Simulation summary

[PBE+D3(BJ)] TiSn2S6 (space group P-3m1), -1.2% (0001) biaxial strain: strain-induced change in total energy = 3.304 meV atom⁻¹, mean in-plane stress (negative in compression) = -2.005 GPa
[HSE06@PBE] Cd2SSe (space group R3m), +1% (0001) biaxial strain: theoretical minimum direct band gap = 1.526 eV
[r²SCAN+rVV10] ZrSSe, sheet, on the lattice of SnSSe: theoretical minimum direct band gap = 1.594 eV
[RPBE] Mg2CdZnO4 (space group R-3m): G_Hill = 61.82 GPa, Hill-averaged Young's modulus = 159.2 GPa, elastic stiffness constant C11 = 225.6 GPa, elastic stiffness constant C12 = 81.93 GPa, elastic stiffness constant C13 = 65.26 GPa
[CHGNet 0.3.0+D3(BJ) (machine-learned potential)] antifluorite Li2S (space group Fm-3m): average volume per atom = 14.2 Å³ per atom [measured: volume = 15.62 Å³/atom (diffraction)]
[PET-MAD-S 1.6 (machine-learned potential)] Al2NAs (space group R3m): average volume per atom = 15.9 Å³ per atom
[PBE] GeSiO4 (space group I41md) (remark: doubtful: it includes the strain energy of another functional's geometry): heat of formation = -1.97 eV atom⁻¹
[vdW-DF-cx] CsF, sheet (remark: doubtful): electron band mass = 0.51 m_0